Ba4Zr3O10 in I4/mmm; hybrid DFT (HSE06); computed electronic band gap: 4.71 eV
CsTaSBr4 in C2; hybrid DFT (HSE06); computed electronic band gap: 3.24 eV
wurtsalt ZnZrN2 in P3m1; DD-r2SCANH with spin-orbit coupling; computed electronic band gap: 3.32 eV
ZnSnSbP in Cc; HSEsol; computed electronic band gap: 0.98 eV
BaAg2MnV2O8 in P-3; r2SCAN+U; computed electronic band gap: 2.56 eV
ScInTe3 in Pnma; DD-RSH-CAM with spin-orbit coupling; computed electronic band gap: 1.17 eV
Sr3Nb2O7 in P4_2/mnm; hybrid DFT (HSE06); computed electronic band gap: 0.00 eV
MgSnO3 in Pbca; HSE06 with spin-orbit coupling; computed electronic band gap: 3.18 eV [measured: MgSnO3 (phase not stated): optical gap = 3.38 eV (film, direct allowed, spray-deposited from 1:1 Mg:Sn solution, annealed at 500 C, Tauc plot)]
KLiSO4 (lithium potassium sulphate) in Pna2_1; hybrid DFT (HSE06); computed electronic band gap: 7.35 eV
Cu2ZnSiTe2S2 in C2; an optimally tuned hybrid with spin-orbit coupling; computed electronic band gap: 1.82 eV
Mg2ZnSe2S in Cc; DFT (r2SCAN); computed electronic band gap: 2.98 eV
CdZn4Se5 in I-4m2; G0W0 with spin-orbit coupling; computed electronic band gap: 2.27 eV [measured: Cd0.2Zn0.8Se (alloy, zincblende, F-43m): band gap = 2.37 eV (film, 300 K, spectroscopic ellipsometry)]
KCuS in Pnma; DD-r2SCANH with spin-orbit coupling; computed electronic band gap: 3.95 eV
Gd4AsSe3 in R-3m; DFT (r2SCAN); computed electronic band gap: 0.00 eV
chalcopyrite lithium aluminum ditelluride; hybrid DFT (HSE06); computed electronic band gap: 3.08 eV
In2Ti2O7 in C2/m; hybrid DFT (HSE06); computed electronic band gap: 4.86 eV
Pb2TeS in R-3m; hybrid DFT (HSE06); computed electronic band gap: 1.01 eV
hexagonal HoInO3; hybrid DFT (HSE06) (remark: 4f levels left out); computed electronic band gap: 3.53 eV
Ruddlesden-Popper barium orthoplumbate; hybrid DFT (HSE06); computed electronic band gap: 2.43 eV [measured: optical gap = 1.45 eV (from a Tauc plot, at an unstated temperature, by diffuse reflectance, on a powder)]
Na3AlAs2 in Ibam; DD-RSH-CAM with spin-orbit coupling; computed electronic band gap: 2.05 eV
Ag2InGaSe4 in I-4; HSE06+D3; computed electronic band gap: 1.26 eV [measured: AgGa0.5In0.5Se2 (alloy, I-42d): band gap = 1.4 eV (optical transmission edge)]
YAl3N4 in Cm; hybrid DFT (HSE06); computed electronic band gap: 3.71 eV
Y2NiMnO6 in P21/c; hybrid DFT (HSE06); computed electronic band gap: 3.02 eV [measured: optical gap = 1.68 eV (assuming direct allowed transitions, at an unstated temperature, from a Tauc plot of absorption, on a polycrystal with some impurity phases)]
YU2Ni9 in R-3m; DFT (r2SCAN); computed electronic band gap: 0.00 eV